Computed values

Compound & Space group & Functional & Remark & Result & experiment \\
\hline
CrZrCN & P4/mmm & PBEsol & - & bulk modulus K 243 GPa & - \\
orthorhombic GeS & Pnma & r2SCAN+rVV10 & - & volume per atom 21.2 Å3/atom & volume = 20.48 Å³/atom (diffraction) \\
monoclinic Y₂GeSiO₇ & Cm & PBE & doubtful & hole effective mass (harmonic mean over directions) 3.095 m₀ & - \\
orthorhombic silicon dioxide (SiO₂) & Ima2 & PBE+D2 & - & theoretical smallest direct gap 5.939 eV & SiO2 (P42/mnm): optical gap = 8.75 eV (single crystal, 290 K, optical absorption threshold) \\